First-principles data

## Li2PbGeS4 (I-42m)
hybrid DFT (HSE06) results
enthalpy of formation: -0.90 eV per atom

## santarosaite (CuB2O4)
PBE+D3 results
enthalpy of formation: -1.88 eV per atom

## InPS4 (No. 82)
hybrid DFT (HSE06) results
enthalpy of formation: -0.45 eV per atom

## demicheleite-(Cl) (BiSCl)
revTPSS results
enthalpy of formation: -0.70 eV per atom
experiment: formation enthalpy = -207.5 kJ/mol (powder, 298 K, decomposition pressure measurements)

## Sr(NO3)2 (No. 205)
BLYP results
enthalpy of formation: -1.03 eV per atom
experiment: formation enthalpy = -978.2 kJ/mol (298 K)

## BiVO2(SeO3)2 (P21/c)
RPBE results
remark: it relaxed far from the starting structure
enthalpy of formation: -1.22 eV per atom

## ErCl3 (No. 12)
PBE+D3 results
enthalpy of formation: -2.43 eV per atom
experiment: formation enthalpy = -998.7 kJ/mol (298 K)

## PdCrO2 (R-3m)
rev-vdW-DF2 results
enthalpy of formation: -1.49 eV per atom

## Na2Ti2As2O (No. 139)
HSE06+D3 results
enthalpy of formation: -1.41 eV per atom

## ZB InAs
r2SCAN0 results
enthalpy of formation: -0.47 eV per atom
experiment: formation enthalpy = -58.6 kJ/mol (298 K)

## CdSiP2 chalcopyrite
DFT (r2SCAN) results
enthalpy of formation: -0.29 eV per atom
experiment: formation enthalpy = -108.8 kJ/mol

## rock-salt RbCl
B3LYP results
enthalpy of formation: -2.16 eV per atom
experiment: formation enthalpy = -103.99 kcal/mol, or -2.2547 eV/atom (298 K)

## sulvanite (Cu3VS4)
optB88-vdW results
enthalpy of formation: -0.65 eV per atom

## rock-salt LaN (Fm-3m)
BLYP results
enthalpy of formation: -1.32 eV per atom
experiment: formation enthalpy = -299.2 kJ/mol (cubic, 298 K)

## V2CAs MAX phase
RPBE results
enthalpy of formation: -0.49 eV per atom

## FeB-type YPt
RPBE results
enthalpy of formation: -1.26 eV per atom
experiment: formation enthalpy = -208 kJ/mol, or -1.078 eV/atom (powder, direct synthesis calorimetry at 1473 K)

## σ-Ta2Al (P42/mnm)
vdW-DF2 results
enthalpy of formation: -0.24 eV per atom
experiment: formation enthalpy = -34.2 kJ/mol (298 K, Knudsen effusion mass spectrometry)

## SrCu2O2 (No. 141)
DFT (PBEsol) results
enthalpy of formation: -1.40 eV per atom

## D03 Fe3Si
vdW-DF3-opt2 results
enthalpy of formation: -0.32 eV per atom
experiment: formation enthalpy = -93.8 kJ/mol (298 K)

## α-Na2IrO3
HSEsol results
enthalpy of formation: -1.27 eV per atom

## tetragonal Cd3P2
DFT-LDA results
enthalpy of formation: -0.02 eV per atom
experiment: formation enthalpy = -120 kJ/mol (298 K, thermochemical tables)

## D022 NbAl3 (No. 139)
r2SCAN+D3 results
enthalpy of formation: -0.48 eV per atom

## fluorite-type LaH2 (Fm-3m)
revPBE+D3 results
enthalpy of formation: -0.65 eV per atom
experiment: formation enthalpy = -48.3 kcal/mol (298 K)

## Pb3Bi(PO4)3 (No. 9)
HSEsol results
enthalpy of formation: -2.02 eV per atom